First-principles data

When Ag1 In1 Ir1 Zr1 [F4̄3m] (lattice fixed to that of ZrIrCuIn) is calculated with MACE-MPA-0 (machine-learned potential) (remark: without LO-TO splitting), the highest-frequency Γ mode without LO–TO splitting is 197 1/cm.
In the lab, unstrained BaF2 (fluorite, Fm-3m) shows a highest zone-centre phonon of 240.9 cm⁻¹ (single crystal, 300 K, Raman spectroscopy). When frankdicksonite (BaF₂) (-0.8% biaxial strain parallel to (110)) is calculated with r²SCAN (remark: without LO-TO splitting), the highest-frequency Γ mode without LO–TO splitting is 250 1/cm.
We ran PBEsol on ordered In₀.₂Al₀.₈N [R3̄m] (under 12 GPa) (remark: without LO-TO splitting) and found that its highest-frequency Γ mode without LO–TO splitting is 832 1/cm.
Measurements on unstrained CdO (rocksalt, Fm-3m) find a highest zone-centre phonon of 262 cm⁻¹ (infrared measurements). When CdO [Fm-3m] (-1.6% uniaxial strain along [001]) is calculated with PET-OMat-S (machine-learned potential) (remark: without LO-TO splitting), the highest-frequency Γ mode without LO–TO splitting is 275 1/cm.
We ran PBEsol on Se3 Sr2 [I4₁md] (under 2 GPa) (remark: without LO-TO splitting) and found that its highest-frequency Γ mode without LO–TO splitting is 233 1/cm.
When 1T-TaSe₂ (+1% uniaxial deformation along [11̄00]) is calculated with rev-vdW-DF2 (remark: without LO-TO splitting), the highest-frequency Γ mode without LO–TO splitting is 258 1/cm.
When Ga1 Ge1 Na1 [P6₃/mmc] is calculated with PBEsol (remark: without LO-TO splitting), the highest-frequency Γ mode without LO–TO splitting is 283 1/cm.
We ran HSEsol on Ni1 Ta2 W1 [P4/mmm] (remark: without LO-TO splitting) and found that its highest-frequency Γ mode without LO–TO splitting is 216 1/cm.
When Cu3 In1 [I4/mmm] is calculated with MACE-MPA-0 (machine-learned potential) (remark: without LO-TO splitting), the highest-frequency Γ mode without LO–TO splitting is 197 1/cm.
When Al3 As1 In1 N3 [Pm] is calculated with PBEsol (remark: without LO-TO splitting), the highest-frequency Γ mode without LO–TO splitting is 695 1/cm.
When Sn2PtSSe5 [P3m1] (at 4 GPa) is calculated with rVV10 (remark: without LO-TO splitting), the highest-frequency Γ mode without LO–TO splitting is 285 1/cm.
We ran MACE-MPA-0 (machine-learned potential) on Se4 V1 [P4/mcc] (remark: without LO-TO splitting) and found that its highest-frequency Γ mode without LO–TO splitting is 237 1/cm.